According to r2SCAN meta-GGA, tetragonal NaBiV₂O₆ (#99) has a maximum on-site magnetic moment of 0.79 Bohr magnetons, a μ_0M_s of 0.21 T, a Fermi-level spin polarization magnitude of 100 % and a FM stabilisation energy against the most favourable competing order of 5.8 meV per magnetic atom. At the r2SCAN meta-GGA level, tetragonal GdMg₈Rh (#83) shows a maximum on-site magnetic moment of 7.58 Bohr magnetons, a μ_0M_s of 0.44 T, a Fermi-level spin polarization magnitude of 17 % and a FM stabilisation energy against the most favourable competing order of 15 meV per magnetic atom. According to DFT (PBE), VP2O7 (Cm) has a maximum on-site magnetic moment of 0.71 Bohr magnetons, a μ_0M_s of 0.00 T and a FM stabilisation energy against the most favourable competing order of -13 meV per magnetic atom. According to r²SCAN+U, high-temperature V3O5 (C2/c) has a maximum on-site magnetic moment of 1.39 Bohr magnetons, a μ_0M_s of 0.71 T, a Fermi-level spin polarization magnitude of 100 % and a FM stabilisation energy against the most favourable competing order of 22.6 meV per magnetic atom. Measurements on V3O5 (P2/c) find an ordered moment of 1.28 μB (for V, 1.5 K, neutron powder diffraction). At the r²SCAN+U level, triclinic LiCr₂F₆ (#1) shows a maximum on-site magnetic moment of 3.13 Bohr magnetons, a μ_0M_s of 0.77 T and a FM stabilisation energy against the most favourable competing order of 2.4 meV per magnetic atom. At the r²SCAN+rVV10 level, hexagonal TlCoCl₃ (#194) shows a maximum on-site magnetic moment of 2.57 Bohr magnetons and a μ_0M_s of 0.00 T. According to r2SCAN meta-GGA, rhombohedral IrReO₆ (#148) has a maximum on-site magnetic moment of 0.75 Bohr magnetons, a μ_0M_s of 0.24 T, a Fermi-level spin polarization magnitude of 76 % and a FM stabilisation energy against the most favourable competing order of 39 meV per magnetic atom. At the r²SCAN+U level, orthorhombic Ba₃SrCo₄O₁₂ (#25) (remark: the magnetic order is undecided) shows a maximum on-site magnetic moment of 0.97 Bohr magnetons, a μ_0M_s of 0.00 T and a FM stabilisation energy against the most favourable competing order of 0.0 meV per magnetic atom. According to r²SCAN+U, rhombohedral ZnNiCo₃O₈ (#160) has a maximum on-site magnetic moment of 1.04 Bohr magnetons, a μ_0M_s of 0.00 T and a FM stabilisation energy against the most favourable competing order of -157 meV per magnetic atom. At the r²SCAN+U level, NiAsO4 (P3121) (remark: the magnetic order is undecided) shows a maximum on-site magnetic moment of 1.99 Bohr magnetons, a μ_0M_s of 0.43 T and a FM stabilisation energy against the most favourable competing order of 0.0 meV per magnetic atom. According to r2SCAN meta-GGA, LaFeGe3 (I4mm) has a maximum on-site magnetic moment of 1.70 Bohr magnetons, a μ_0M_s of 0.14 T, a Fermi-level spin polarization magnitude of 7 % and a FM stabilisation energy against the most favourable competing order of 49 meV per magnetic atom. According to DFT (PBE), cubic NaTl₂MoF₆ (#225) has a maximum on-site magnetic moment of 1.69 Bohr magnetons, a μ_0M_s of 0.00 T and a FM stabilisation energy against the most favourable competing order of 0.0 meV per magnetic atom.